formula	space group	system	method	remark	result	experiment
Gd3As2Bi	P-3m1	-	HISS	-	density of states within about 0.2 eV of the Fermi level 0.105 states/eV per atom; spin polarisation near the Fermi level 33.22 %; largest spin moment on one atom 7.065 μB	-
copper gallium oxide	I-42d	-	rev-vdW-DF2	-	density of states within about 0.2 eV of the Fermi level 0.560 states/eV per atom	-
Sc2HfCu	P4/mmm	-	vdW-DF-cx	-	density of states within about 0.2 eV of the Fermi level 1.030 states/eV per atom; mean Fermi velocity 2.759 10⁵ m/s	-
CaCo2P2	I4/mmm	-	BEEF-vdW	-	density of states within about 0.2 eV of the Fermi level 0.528 states/eV per atom; spin polarisation near the Fermi level 25.45 %; largest spin moment on one atom 0.607 μB	ordered moment 0.32 μB (for Co, by neutron diffraction, on a powder)
diniobium carbide	P-31m	lattice parameters set to W2C values	HSE06	-	density of states within about 0.2 eV of the Fermi level 0.314 states/eV per atom	-
CaPtGeSi2	I4mm	-	SCAN	-	density of states within about 0.2 eV of the Fermi level 0.260 states/eV per atom	-
BaZnGe	P63/mmc	+1.6% biaxial strain in the (0001) plane	PBEsol	-	density of states within about 0.2 eV of the Fermi level 0.236 states/eV per atom; energy relative to the unstrained cell 3.878 meV/atom; mean in-plane stress, positive in tension 1.458 GPa	-
V6CO2	P-31m	lattice parameters set to Ti6CO2 values	PBEsol	-	density of states within about 0.2 eV of the Fermi level 0.905 states/eV per atom	-
Ir2CoAl3	P4/mmm	-	HISS	-	density of states within about 0.2 eV of the Fermi level 0.149 states/eV per atom; spin polarisation near the Fermi level 15.16 %; largest spin moment on one atom 1.333 μB	-
NbMoS2Se2	P-6m2	-	PBEsol	-	density of states within about 0.2 eV of the Fermi level 0.549 states/eV per atom	-
MnLi5	Cmmm	-	LDA	not the ground state	density of states within about 0.2 eV of the Fermi level 0.814 states/eV per atom; spin polarisation near the Fermi level -43.56 %; largest spin moment on one atom 3.927 μB	-
Ta2WReP4	P-6m2	-	HSE06	-	density of states within about 0.2 eV of the Fermi level 0.374 states/eV per atom	-
ZrGe	Cmcm	+3% biaxial strain in the (001) plane, other dimensions held	HSE06	-	density of states within about 0.2 eV of the Fermi level 0.318 states/eV per atom; mean Fermi velocity 4.696 10⁵ m/s; energy relative to the unstrained cell 30.85 meV/atom; mean in-plane stress, positive in tension 8.186 GPa	-
VFe	P21/m	-	revTPSS	not the ground state	density of states within about 0.2 eV of the Fermi level 1.081 states/eV per atom; mean Fermi velocity 2.762 10⁵ m/s; spin polarisation near the Fermi level 47.16 %; largest spin moment on one atom 1.819 μB	VFe (Pm-3m): ordered moment 0.9 μB (for Fe, ordered alloy, sublattice average, slight atomic disorder, neutron diffraction)
MgYScPt2	I-4m2	-	optB88-vdW	-	density of states within about 0.2 eV of the Fermi level 0.718 states/eV per atom	-
FeB-type hafnium monosilicide	-	+1% (100) biaxial strain	r2SCAN	-	density of states within about 0.2 eV of the Fermi level 0.205 states/eV per atom; energy relative to the unstrained cell 3.049 meV/atom; mean in-plane stress, positive in tension 2.899 GPa	-
VCr	Pm-3m	-	PBEsol	-	density of states within about 0.2 eV of the Fermi level 0.919 states/eV per atom; mean Fermi velocity 4.794 10⁵ m/s; shear modulus (Hill average) 58.83 GPa; Young's modulus (Hill average) 163.1 GPa; elastic constant C11 406.9 GPa; elastic constant C12 156.0 GPa	-
BaScO3	Pm-3m	-	SCAN	-	density of states within about 0.2 eV of the Fermi level 1.068 states/eV per atom	-
Zr2MgIn	I4/mmm	-	HISS	-	density of states within about 0.2 eV of the Fermi level 0.702 states/eV per atom; mean Fermi velocity 4.651 10⁵ m/s	-
Sc3HfAl2C2	P3m1	lattice parameters set to Sc3HfSn2C2 values	PBEsol	-	density of states within about 0.2 eV of the Fermi level 0.636 states/eV per atom	-
C15 NbCo2	Fd-3m	[111] axis strained uniaxially by +3%	PBEsol	-	density of states within about 0.2 eV of the Fermi level 1.600 states/eV per atom; energy relative to the unstrained cell 12.07 meV/atom; uniaxial stress, positive in tension 10.10 GPa	-
Ti3Mo3Ge2Si	P-62m	[0001] axis strained uniaxially by +2%	HSE06	-	density of states within about 0.2 eV of the Fermi level 0.579 states/eV per atom; energy relative to the unstrained cell 4.181 meV/atom; uniaxial stress, positive in tension 4.439 GPa	-
InGaTe	P3m1	-	LDA	-	density of states within about 0.2 eV of the Fermi level 0.324 states/eV per atom; mean Fermi velocity 7.877 10⁵ m/s	-
V2GaC	R3m	-	PBEsol	-	density of states within about 0.2 eV of the Fermi level 0.518 states/eV per atom; mean Fermi velocity 3.264 10⁵ m/s; shear modulus (Hill average) 136.5 GPa; Young's modulus (Hill average) 330.2 GPa; elastic constant C11 367.1 GPa; elastic constant C12 82.86 GPa	-
VGeP	P4/nmm	-	revTPSS	-	density of states within about 0.2 eV of the Fermi level 0.294 states/eV per atom	-
Sr2Au3Ge	R-3m	-0.75% biaxial strain in the (0001) plane	HISS	-	density of states within about 0.2 eV of the Fermi level 0.400 states/eV per atom; energy relative to the unstrained cell 0.588 meV/atom; mean in-plane stress, positive in tension -0.492 GPa	-
In2HfZn3	P4/mmm	-	r2SCAN+SOC	-	density of states within about 0.2 eV of the Fermi level 0.358 states/eV per atom	-
WTiSiGe3	C2	-	PBEsol	-	density of states within about 0.2 eV of the Fermi level 0.448 states/eV per atom; shear modulus (Hill average) 96.59 GPa; Young's modulus (Hill average) 241.4 GPa; Drude plasma energy (mean over directions) 3.586 eV; resistivity times mean free path, ρλ (mean over directions) 16.60 10⁻¹⁶ Ω m²; Poisson's ratio (Hill average) 0.250	-
1T-titanium diselenide	-	under +1.5% shear between [1-100] and [0001]	r2SCAN	-	density of states within about 0.2 eV of the Fermi level 0.233 states/eV per atom; mean Fermi velocity 3.272 10⁵ m/s	-
Hf2TaN2	R3m	-	HSE06	-	density of states within about 0.2 eV of the Fermi level 0.260 states/eV per atom	-
Nb5Ni	Cmmm	under biaxial strain of +2% in the (001) plane, other dimensions fixed	PBEsol	-	density of states within about 0.2 eV of the Fermi level 1.046 states/eV per atom; energy relative to the unstrained cell 16.69 meV/atom; mean in-plane stress, positive in tension 7.692 GPa	-
Lu3NbN4	Cmmm	lattice parameters set to Sc3NbN4 values	r2SCAN	-	density of states within about 0.2 eV of the Fermi level 0.210 states/eV per atom	-